Computed values

crystal & space group & case & method & remark & result & experiment \\
\hline
InAu2Sb & P-6m2, no. 187 & lattice fixed to that of InCu2Sb & GGA-PBE & - & density of states within about 0.2 eV of the Fermi level 0.279 states/eV per atom; mean Fermi velocity 9.894 10⁵ m/s; Drude plasma energy (mean over directions) 6.484 eV; Drude plasma energy (in the basal plane) 6.879 eV; Drude plasma energy (along c) 5.614 eV; resistivity times mean free path, ρλ (mean over directions) 13.38 10⁻¹⁶ Ω m² & - \\
ordered Mg0.5Zn0.5Zr2O5 & Amm2, no. 38 & - & GGA-PBE & - & mean electron effective mass 1.79 m_e & - \\
SbGaN2 & P3m1, no. 156 & - & GGA-PBEsol & doubtful & formation energy 0.17 eV/atom & - \\
NbMoV2O8 & Pmmm & - & vdW-DF-cx & - & net magnetic moment 0.31 μB/atom & - \\
Al2O3 & R-3 & - & MACE-MPA-0 (machine-learned potential) & - & formation energy -3.11 eV/atom & Al2O3 (R-3c): formation enthalpy = -1675 kJ/mol, or -3.473 eV/atom (298.15 K) \\
Cr3Fe2PdO8 & C2/m & - & r²SCAN & - & largest spin moment on one atom 3.720 μB & - \\
Cu3Te2Se & P-6m2, no. 187 & - & MACE-MPA-0 (machine-learned potential) & - & volume 24.1 Å³/atom & - \\
Ti2SiN & R-3m, no. 166 & - & r²SCAN & - & volume 12.6 Å³/atom & - \\
ordered CsZnCl1.5Br1.5 & P-6m2, no. 187 & (10-10) in-plane biaxial strain of +1.2% & PBEsol+D3(BJ) & - & volume 27.8 Å³/atom & - \\
RuCu2Al & Fm-3m, no. 225 & - & GGA-PBEsol & - & resistivity times mean free path, ρλ (mean over directions) 9.760 10⁻¹⁶ Ω m² & - \\
Bi2MnFeO6 & R3, no. 146 & - & vdW-DF-cx & - & net magnetic moment 0.70 μB/atom & - \\
RuPdNi2Ge4 & Pm, no. 6 & (100) in-plane biaxial strain of +2.25% & GGA-PBE & - & density of states within about 0.2 eV of the Fermi level 0.435 states/eV per atom; energy relative to the unstrained cell 6.324 meV/atom; mean in-plane stress, positive in tension 3.040 GPa & - \\
ordered GaSe0.5S0.5 & P-6m2, no. 187 & uniaxial strain ∥ [11-20]: -0.8% & PBE+D3(BJ) & - & theoretical band gap 1.07 eV & - \\
LiCrSi2O6 pyroxene & C2/c, no. 15 & ferromagnetic & r²SCAN & - & volume 10.2 Å³/atom & LiCrSi2O6 (C2/c): volume = 10.15 Å³/atom (335 K, diffraction) \\
Co2NiCu2 & P3m1, no. 156 & uniaxial strain ∥ [0001]: -1.5% & GGA-PBEsol & - & density of states within about 0.2 eV of the Fermi level 0.835 states/eV per atom; spin polarisation near the Fermi level -59.64 %; largest spin moment on one atom 1.605 μB; energy relative to the unstrained cell 2.402 meV/atom; uniaxial stress, positive in tension -4.889 GPa & - \\
TaWS4 & - & nanosheet, +4.5% uniaxial strain along the shortest lattice vector, other dimensions fixed & PW91 & - & work function 5.93 eV & - \\
Fe6SnAs & P-6m2, no. 187 & (0001) in-plane biaxial strain of -1% & GGA-PBE & - & volume 13.1 Å³/atom & - \\
TiO2 & P3121, no. 152 & (0001) in-plane biaxial strain of +3.6% & GGA-PBEsol & - & strain normal to the (0001) plane -4.880 % & - \\
MnCoPd3Ni3 & Pmm2, no. 25 & - & SevenNet-l3i5 (machine-learned potential) & - & lowest optical phonon at the zone centre (negative if imaginary) 91.98 cm⁻¹ & - \\
ordered Sc0.8Ga0.2N & I4/mmm, no. 139 & - & PET-OMAD-S (machine-learned potential) & - & bulk modulus 195 GPa & - \\
LaTaO4 & I-4m2, no. 119 & lattice fixed to that of YTaO4 & GW (G0W0@PBEsol) & - & theoretical band gap 3.95 eV & - \\
ordered SnS1.5Se0.5 & P3m1, no. 156 & under biaxial strain of +1% in the (0001) plane, other dimensions fixed & GW (G0W0@LDA) & - & theoretical smallest direct gap 1.390 eV & - \\
ordered Mg0.25Hg0.75S0.5Te0.5 & P3m1, no. 156 & - & PBE+D3(BJ) & - & volume 29.6 Å³/atom & - \\
Gd2Pt3Pd4In16 & Cmmm, no. 65 & - & PBE+U & - & lattice constant a 12.25 Å; lattice constant b 20.38 Å; lattice constant c 4.521 Å & - \\
KTiHf2O6 & Amm2, no. 38 & - & MACE-MPA-0+D3(BJ) (machine-learned potential) & - & lowest optical phonon at the zone centre (negative if imaginary) -72.27 cm⁻¹ & - \\
NaLaTi2O6 & Pmm2, no. 25 & 2.5 GPa & LDA & doubtful & hole mass (harmonic mean over directions) 1.193 m_e & - \\
Zr2AgC & P63/mmc, no. 194 & - & PET-OMat-S (machine-learned potential) & - & bulk modulus 110 GPa & - \\
NaCuO & I4/mmm, no. 139 & - & LDA & - & volume 14.2 Å³/atom & volume = 15.27 Å³/atom (diffraction) \\
InGaO3 & R32 & -2.4% biaxial strain in the (0001) plane & HSE06@PBE & - & theoretical band gap 3.09 eV & unstrained InGaO3 (β-Ga2O3 type, C2/m): band gap = 3.3 eV (approximate) \\
Ta2V3Ge & P63/mmc & - & GGA-PBE & - & net magnetic moment 0.00 μB/atom & - \\
Ga2AlN3 & P63mc & - & GGA-PBEsol & - & elastic constant C33 380.6 GPa; elastic constant C44 95.08 GPa & - \\
SnSi5Ge6 & P3m1, no. 156 & (0001) in-plane biaxial strain of +3% & GFN1-xTB (tight binding) & - & energy relative to the unstrained cell 17.82 meV/atom; mean in-plane stress, positive in tension 3.718 GPa & - \\